Calculated properties

With r2SCAN meta-GGA, we obtain for Pb substituting for Na in Na2CdBr4 (Cmmm) (sublattice concentration 1/8) an a-axis lattice constant of 8.499 angstrom, a lattice constant b of 11.88 angstrom, a unit-cell parameter c of 4.205 angstrom, an avg. dopant–NN distance (6 neighbors) of 3.026 angstrom and a volume change per atom of 3.368 %.

With DFT (PBEsol), we obtain for Cl substituting for Se in a sheet of VSe2 (sublattice concentration 1/24) an a-axis lattice constant of 3.264 angstrom, a distance between the outermost atomic planes of 3.202 angstrom, an avg. dopant–NN distance (3 neighbors) of 2.399 angstrom and an areal strain based on area per atom of -0.535 %.

With r2SCAN meta-GGA, we obtain for NbMoCoAl9 (P312) an a-axis lattice constant of 4.888 angstrom and a unit-cell parameter c of 8.702 angstrom.

As measured, PtSn4 (Ccce) has a = 6.404, b = 11.309, c = 6.365 Å (single crystal, 100 K, single-crystal X-ray diffraction, on the paper's own axes). Calculations on PtSn4 (Ccce) with r2SCAN meta-GGA yield an a-axis lattice constant of 6.481 angstrom, a lattice constant b of 11.51 angstrom, a unit-cell parameter c of 6.432 angstrom, a mass density of 9.272 g/cm³, a nearest-neighbor distance averaged over all atoms of 2.799 angstrom and a mean bond length at the Pt site for 8-fold coordination of 2.809 angstrom.

Calculations on Sb substituting for Cu in L10 AuCu (P4/mmm) (sublattice concentration 1/16) with r2SCAN meta-GGA yield an a-axis lattice constant of 2.893 angstrom, a unit-cell parameter c of 3.575 angstrom, an avg. dopant–NN distance (12 neighbors) of 2.861 angstrom and a volume change per atom of 2.998 %.

Calculations on Zr3Pt2PdZn3 (P31m) with r2SCAN meta-GGA yield an a-axis lattice constant of 7.178 angstrom and a unit-cell parameter c of 3.496 angstrom.

With HSE06 hybrid DFT, we obtain for Si substituting for N in La5NO2S4 (P-1) (1 in 4) an a-axis lattice constant of 4.152 angstrom, a lattice constant b of 8.210 angstrom, a unit-cell parameter c of 16.68 angstrom, an avg. dopant–NN distance (4 neighbors) of 2.748 angstrom and a volume change per atom of 2.356 %.

Calculations on Ti substituting for Zr in Zr2AgSe4 (I41/amd) (sublattice concentration 1/8) with r2SCAN meta-GGA yield an a-axis lattice constant of 7.909 angstrom, a unit-cell parameter c of 11.19 angstrom, an avg. dopant–NN distance (6 neighbors) of 2.665 angstrom and a volume change per atom of -0.744 %.

With r2SCAN meta-GGA, we obtain for Y2MnGa3 (P63/mmc) an a-axis lattice constant of 5.595 angstrom and a unit-cell parameter c of 8.587 angstrom.

With r2SCAN meta-GGA, we obtain for Sb substituting for Ge in FeNi2GeO6 (R3) (sublattice concentration 1/4) an a-axis lattice constant of 4.986 angstrom, a unit-cell parameter c of 13.59 angstrom, an avg. dopant–NN distance (6 neighbors) of 1.983 angstrom and a volume change per atom of 2.401 %.

With r2SCAN meta-GGA, we obtain for Bi3InS6 (Cmc21) an a-axis lattice constant of 11.13 angstrom, a lattice constant b of 13.78 angstrom and a unit-cell parameter c of 6.684 angstrom.

With r2SCAN meta-GGA, we obtain for CdHg2Zn3Te6 (Pmm2) an a-axis lattice constant of 4.469 angstrom, a lattice constant b of 4.473 angstrom, a unit-cell parameter c of 19.12 angstrom, a mass density of 6.408 g/cm³, a nearest-neighbor distance averaged over all atoms of 2.719 angstrom and a mean bond length at the Te site for 4-fold coordination of 2.748 angstrom.

Calculations on a sheet of HfSn2Se6 with r2SCAN meta-GGA yield an a-axis lattice constant of 6.634 angstrom and a distance between the outermost atomic planes of 3.132 angstrom.

Calculations on Ge substituting for As (site 2 of 3) in Al7As5Sb2 (Imm2) (20% Ge doping) with r2SCAN meta-GGA yield an a-axis lattice constant of 4.030 angstrom, a lattice constant b of 29.12 angstrom, a unit-cell parameter c of 5.915 angstrom, an avg. dopant–NN distance (4 neighbors) of 2.514 angstrom and a volume change per atom of 0.636 %.

Calculations on Ge substituting for Nb in ScNbO4 (Pnc2) (sublattice concentration 1/8) with r2SCAN meta-GGA yield an a-axis lattice constant of 5.090 angstrom, a lattice constant b of 4.809 angstrom, a unit-cell parameter c of 5.668 angstrom, an avg. dopant–NN distance (4 neighbors) of 1.839 angstrom and a volume change per atom of -1.012 %.

With r2SCAN meta-GGA, we obtain for In substituting for Ge in Fe3Co4Ge2 (P-3m1) (sublattice concentration 1/8) an a-axis lattice constant of 4.039 angstrom, a unit-cell parameter c of 7.523 angstrom, an avg. dopant–NN distance (8 neighbors) of 2.570 angstrom and a volume change per atom of 1.683 %.

Calculations on Sb substituting for Te in Cd2HgSeTe2 (C2) (sublattice concentration 1/8) with r2SCAN meta-GGA yield an a-axis lattice constant of 7.590 angstrom, a lattice constant b of 4.482 angstrom, a unit-cell parameter c of 10.38 angstrom, an avg. dopant–NN distance (4 neighbors) of 2.844 angstrom and a volume change per atom of -1.099 %.

Calculations on Zn substituting for Co in ZrTaCoSi2 (I-4m2) (sublattice concentration 1/5) with DFT (PBEsol) yield an a-axis lattice constant of 3.764 angstrom, a unit-cell parameter c of 11.06 angstrom, an avg. dopant–NN distance (8 neighbors) of 2.601 angstrom and a volume change per atom of 0.908 %.

Calculations on MgCd5Zn6S9Se3 (Cm) (far pair) with HSE06 hybrid DFT yield an a-axis lattice constant of 6.952 angstrom, a lattice constant b of 12.04 angstrom, a unit-cell parameter c of 26.71 angstrom and a shortest Mg–Mg distance of 7.569 angstrom.

With r2SCAN+D3(BJ), we obtain for Zr substituting for Ta in 1T-TaS2 (11.1% Zr doping) an a-axis lattice constant of 3.392 angstrom, a unit-cell parameter c of 5.912 angstrom, an avg. dopant–NN distance (6 neighbors) of 2.533 angstrom and a volume change per atom of 1.644 %.

Calculations on Os substituting for Fe in CsCl-type FeAl (sublattice concentration 1/16) with DFT (PBEsol) yield an a-axis lattice constant of 2.868 angstrom, an avg. dopant–NN distance (8 neighbors) of 2.525 angstrom and a volume change per atom of 1.279 %.

With DFT (PBEsol), we obtain for Ta substituting for U in UMoB4 (Cmmm) (sublattice concentration 1/4) an a-axis lattice constant of 7.275 angstrom, a lattice constant b of 9.278 angstrom, a unit-cell parameter c of 3.538 angstrom, an avg. dopant–NN distance (18 neighbors) of 2.751 angstrom and a volume change per atom of -2.412 %.

Calculations on WPt3Cu2 (P4/mmm) with r2SCAN meta-GGA yield an a-axis lattice constant of 2.784 angstrom, a unit-cell parameter c of 10.93 angstrom, a mass density of 17.58 g/cm³, a nearest-neighbor distance averaged over all atoms of 2.662 angstrom and a mean bond length at the W site for 12-fold coordination of 2.754 angstrom.

Calculations on Li substituting for Hg in ordered Cd0.5Hg0.5Te (P3121) (sublattice concentration 1/9) with r2SCAN meta-GGA yield an a-axis lattice constant of 4.587 angstrom, a unit-cell parameter c of 20.90 angstrom, an avg. dopant–NN distance (2 neighbors) of 2.754 angstrom and a volume change per atom of -1.895 %.